compound & space group & theory & calculated VBM–CBM gap [eV] & expt. \\
\hline
CoF₂ (cobalt fluoride) & Pbca & r²SCAN+U & 3.90 & - \\
Mg₃Al₃N₅ (magnesium aluminum nitride) & R3m & GW (G₀W₀@r²SCAN) & 3.37 & - \\
CsMnIO₆ & P2₁/m & r²SCAN+U & 0.00 & - \\
WMo₂C₃ (tungsten molybdenum carbide) & P6̄2m & r²SCAN & 0.00 & - \\
Ta2NO7 & P-1 & r²SCAN+rVV10 & 0.37 & - \\
wurtzite LiBr & P63mc & HSE06 & 6.21 & LiBr (NaCl structure, Fm-3m): band gap 7.95 eV \\
NaLiCuOF2 & I4/mmm & r²SCAN & 0.66 & - \\
MgAlVO₄ (magnesium aluminum vanadium oxide) & Cmcm & r²SCAN & 1.01 & - \\
SnS₃ (tin sulfide) & P1̄ & r²SCAN+rVV10 & 1.05 & - \\
TiSe₂ (titanium selenide) & R3̄c & rev-vdW-DF2 & 0.00 & TiSe2 (1T, normal state (1x1x1), P-3m1): band gap 0.08 eV (300 K, ARPES) \\
AuTaSbS5 & Pm & r²SCAN+rVV10 & 0.00 & - \\
CuFePtCr₂Te₄ & P3m1 & r²SCAN & 0.00 & - \\
LiNbO3-type ZnSnO3 & R3c & HSE06 & 3.20 & band gap 3.4 eV \\
Mg3O2S & Pmmn & r²SCAN+rVV10 & 3.08 & - \\
K₈SrCaW₄ReO₂₀(AsO₄) & P1 & HSE06 & 3.99 & - \\
KLiO₂ (potassium lithium oxide) & Pmmn & HSE06 & 4.22 & - \\
Cu₃WSe₅ (copper tungsten selenide) & P6₃/mmc & r²SCAN+rVV10 & 0.00 & - \\
RhMo₂Te₄ (rhodium molybdenum telluride) & P1̄ & r²SCAN+rVV10 & 0.00 & - \\
FeNb₅O₁₄ (iron niobium oxide) & P1̄ & HSE06 & 3.22 & - \\
K₂CuCo₂(SH)S₃ & Aem2 & r²SCAN & 0.71 & - \\
In6IrO12 & R-3 & HSE06 & 1.88 & - \\
ZrO(NO₃)₂ & P2₁/c & r²SCAN+rVV10 & 2.91 & - \\
RbBa₃CrTiRu₂O₁₂ & Cmme & HSE06 & 0.95 & - \\
P₂S₇ & P2₁/c & HSE06 & 2.96 & - \\